ilmenite-type ZnSnO$_3$ (R$\bar{3}$), +2.4% uniaxial strain along [0001] by HSE06 → lattice parameter along the a axis 5.269 Å, length of lattice vector c 14.46 Å, density 6.653 g/cm^3, average nearest-neighbour interatomic distance 2.036 Å, d$_{min}$(O–first shell) 2.036 Å, distance from O to its farthest first-shell neighbor 2.336 Å; vs experimental value: unstrained ZnSnO3 (ilmenite, R-3): a = 5.284, c = 14.091 Å (powder X-ray diffraction)
ScAlN2 (R3m), at 16 GPa by r2SCAN → lattice parameter along the a axis 3.165 Å, length of lattice vector c 15.89 Å, density 3.612 g/cm^3, average nearest-neighbour interatomic distance 1.898 Å, d$_{min}$(Al–first shell) 1.842 Å, distance from Al to its farthest first-shell neighbor 1.914 Å
tetragonal AgZn$_2$GaSe$_4$ (I$\bar{4}$2m) by HSE06 → lattice parameter along the a axis 5.852 Å, length of lattice vector c 11.26 Å, density 5.375 g/cm^3, average nearest-neighbour interatomic distance 2.462 Å, d$_{min}$(Zn–first shell) 2.483 Å, distance from Zn to its farthest first-shell neighbor 2.483 Å; vs experimental value: a = 5.724, c = 11.337 Å (polycrystal, powder X-ray diffraction)
InGa2AlO6 (R-3), -0.75% biaxial strain in the (0001) plane by r2SCAN → lattice parameter along the a axis 5.123 Å, length of lattice vector c 13.70 Å, density 6.035 g/cm^3, average nearest-neighbour interatomic distance 1.919 Å, d$_{min}$(In–first shell) 2.153 Å, distance from In to its farthest first-shell neighbor 2.153 Å
NaCl-type SnSb by r2SCAN → lattice parameter along the a axis 6.134 Å, density 6.920 g/cm^3, average nearest-neighbour interatomic distance 3.067 Å, average distance from Sn to its 6 nearest neighbors 3.067 Å; vs experimental value: a = 6.13 Å (NaCl type), density = 6.94 g/cm³ (B1)
monoclinic CaLuCo$_2$Ge$_2$ (C2/m) by PBEsol → lattice parameter along the a axis 7.183 Å, unit-cell parameter b 4.140 Å, length of lattice vector c 7.057 Å, density 7.567 g/cm^3, average nearest-neighbour interatomic distance 2.575 Å, average distance from Lu to its 12 nearest neighbors 2.804 Å
tetragonal YPt$_3$P (P4mm) by r2SCAN → lattice parameter along the a axis 3.975 Å, length of lattice vector c 5.488 Å, density 13.50 g/cm^3, average nearest-neighbour interatomic distance 2.428 Å
alpha-nitrogen (N) by HSE06+D3 (remark: doubtful: two programs disagree under rev-vdW-DF2) → lattice parameter along the a axis 5.543 Å; vs experimental value: a = 5.66 Å (α, 15 K)
orthorhombic SiS (Cmc2$_1$), +3% biaxial strain in the (010) plane by rVV10 → lattice parameter along the a axis 3.457 Å, unit-cell parameter b 13.02 Å, length of lattice vector c 4.093 Å, density 2.168 g/cm^3, average nearest-neighbour interatomic distance 2.201 Å, d$_{min}$(S–first shell) 2.201 Å; vs experimental value: unstrained SiS (phase not stated): density = 1.85 g/cm³
VWCN (P3m1), +1.6% uniaxial strain along [11-20] by r2SCAN → lattice parameter along the a axis 2.840 Å, length of lattice vector c 5.478 Å, density 11.20 g/cm^3, average nearest-neighbour interatomic distance 2.124 Å, d$_{min}$(N–first shell) 2.129 Å, distance from N to its farthest first-shell neighbor 2.163 Å
hexagonal InAlO$_3$ (P6$_3$/mmc), at 3 GPa by r2SCAN → lattice parameter along the a axis 3.236 Å, length of lattice vector c 11.82 Å, density 5.882 g/cm^3, average nearest-neighbour interatomic distance 1.927 Å, mean distance d$_{avg}$ of the 5 nearest atoms from the Al site 1.869 Å
tetragonal CoPdSi (P4/nmm) by r2SCAN → lattice parameter along the a axis 3.545 Å, length of lattice vector c 5.983 Å, density 8.546 g/cm^3, average nearest-neighbour interatomic distance 2.296 Å, average distance from Co to its 8 nearest neighbors 2.377 Å
rhombohedral CsLuTe$_2$ (R$\bar{3}$m) by r2SCAN → lattice parameter along the a axis 4.464 Å, length of lattice vector c 26.68 Å, density 6.093 g/cm^3, average nearest-neighbour interatomic distance 3.247 Å
hexagonal LaNiAl (P$\bar{6}$2m) by r2SCAN → lattice parameter along the a axis 7.119 Å, length of lattice vector c 4.116 Å, density 6.193 g/cm^3, average nearest-neighbour interatomic distance 2.773 Å
tetragonal NbCoNiSi$_2$ (I$\bar{4}$m2) by r2SCAN → lattice parameter along the a axis 3.602 Å, length of lattice vector c 9.816 Å, density 6.955 g/cm^3, average nearest-neighbour interatomic distance 2.336 Å
tetragonal AgInI$_4$ (I$\bar{4}$) by HSE06 → lattice parameter along the a axis 6.765 Å, length of lattice vector c 12.19 Å, density 4.347 g/cm^3, average nearest-neighbour interatomic distance 2.762 Å
TiAl2 (Cmmm), -2% biaxial strain in the (100) plane by r2SCAN → lattice parameter along the a axis 3.963 Å, unit-cell parameter b 11.83 Å, length of lattice vector c 3.911 Å, density 3.688 g/cm^3, average nearest-neighbour interatomic distance 2.699 Å, d$_{min}$(Al–first shell) 2.692 Å; vs experimental value: TiAl2 (Cmmm): a = 3.959, b = 12.094, c = 4.032 Å (diffraction, on the paper's own axes); unstrained TiAl2 (I41/amd): density = 3.512 g/cm³ (X-ray density)
tetragonal Cs$_2$SrMgBi$_2$ (P$\bar{4}$m2) by r2SCAN → lattice parameter along the a axis 5.402 Å, length of lattice vector c 9.144 Å, density 4.952 g/cm^3, average nearest-neighbour interatomic distance 3.519 Å
GaAlAs2 (P3m1), +0.5% biaxial strain in the (0001) plane by r2SCAN → lattice parameter along the a axis 4.020 Å, length of lattice vector c 6.576 Å, density 4.449 g/cm^3, average nearest-neighbour interatomic distance 2.461 Å, d$_{min}$(Al–first shell) 2.458 Å, distance from Al to its farthest first-shell neighbor 2.470 Å
orthorhombic CoTeI (Pmmn) by r²SCAN+rVV10 → lattice parameter along the a axis 3.772 Å, unit-cell parameter b 5.054 Å, length of lattice vector c 8.270 Å, density 6.604 g/cm^3, average nearest-neighbour interatomic distance 2.549 Å, d$_{min}$(I–first shell) 2.590 Å
cubic TiCo$_2$Si (Fm$\bar{3}$m) by r2SCAN → lattice parameter along the a axis 5.714 Å, density 6.900 g/cm^3, average nearest-neighbour interatomic distance 2.474 Å; vs experimental value: a = 5.743 Å
orthorhombic SiC (I2$_1$2$_1$2$_1$), +0.5% biaxial strain in the (001) plane by r2SCAN → lattice parameter along the a axis 4.400 Å, unit-cell parameter b 4.499 Å, length of lattice vector c 8.934 Å, density 3.012 g/cm^3, average nearest-neighbour interatomic distance 1.806 Å, d$_{min}$(Si–first shell) 1.920 Å; vs experimental value: unstrained SiC (α, P63mc): density = 3.17 g/cm³ (ceramic, sintered with B and Al additions, about 99% dense)
Na2CuAs (Cmcm) by HSE06 → lattice parameter along the a axis 8.837 Å, unit-cell parameter b 7.194 Å, length of lattice vector c 5.327 Å, density 3.617 g/cm^3, average nearest-neighbour interatomic distance 2.677 Å, average distance from Na to its 15 nearest neighbors 3.322 Å
SnH3Cl (Cmc21), at 4 GPa by HSE06+D3 → lattice parameter along the a axis 6.985 Å, unit-cell parameter b 5.257 Å, length of lattice vector c 7.935 Å, density 3.584 g/cm^3, average nearest-neighbour interatomic distance 1.833 Å, mean distance d$_{avg}$ of the 3 nearest atoms from the Sn site 1.677 Å